Computed values

Task: estimate the HSE06 result for Al₃BiIn₄P₆ [Cm, #8].
Answer: calculated band gap 1.22 eV

Task: estimate the LDA result for Bi₄Se₇Sn [P3̄m1, #164].
Answer: calculated band gap 0.23 eV

Task: estimate the HSE06 result for CdIn₂N₄Si [I4̄2m, #121] (under an applied pressure of 10 GPa).
Answer: calculated band gap 1.82 eV

Q: What does DD-r²SCANH give for Na₂SbTe₄Y [P2/m, #10]?
A: The calculated band gap is 1.61 eV.

Task: estimate the r²SCAN-L result for Ru₂SiV [Fm3̄m, #225] (under an applied pressure of 7.5 GPa) (remark: not the ground state).
Answer: calculated band gap 0.00 eV

Task: estimate the GLLB-SC result for MgZnSe2 [R3m] (-2.4% biaxial strain in the (0001) plane).
Answer: calculated band gap 3.04 eV

Task: estimate the HSE06 result for MoN₂Ta [Pmn2₁, #31].
Answer: calculated band gap 0.00 eV

Q: What does HSE03 give for Ga₃P₂Sb [Imm2, #44]?
A: The calculated band gap is 1.25 eV.
In the lab, Ga3P2Sb (alloy, F-43m) shows a band gap of 1.65 eV (film).

Q: What does HSE06 give for Br₂Cd₃ClSb [Pm, #6]?
A: The calculated band gap is 1.39 eV.

Task: estimate the B1WC result for InS [Pnnm, #58] (+1% biaxial (001) strain at constant perpendicular cell length).
Answer: calculated band gap 2.23 eV
When unstrained InS (Pnnm) is measured, the band gap is 1.9 eV (single crystal, 300 K, optical measurements).

Q: What does r2SCAN give for CrB-type GeY (+1.6% biaxial strain parallel to (001))?
A: The calculated band gap is 0.00 eV.
As measured, unstrained GeY (Cmcm) has a band gap of 0 eV (metallic, no gap).

Q: What does DD-RSH-CAM give for wurtzite-derived BeN₂Si (-0.8% biaxial strain parallel to (001))?
A: The calculated band gap is 7.58 eV.

Task: estimate the LDA result for rock-salt ZnO [Fm-3m].
Answer: calculated band gap 1.13 eV
When ZnO (P63mc) is measured, the band gap is 3.2 eV (300 K).

Q: What does HSE06 give for MgNZr₃ [Pm3̄m, #221]?
A: The calculated band gap is 0.00 eV.

Q: What does r²SCAN+D4 give for Hg₄SSe₂Te [Pm, #6]?
A: The calculated band gap is 0.00 eV.

Q: What does OFR2 give for CoPd [P4/mmm, #123]?
A: The calculated band gap is 0.00 eV.
As measured, Pd0.5Co0.5 (alloy) has a band gap of 0 eV (metallic, no gap).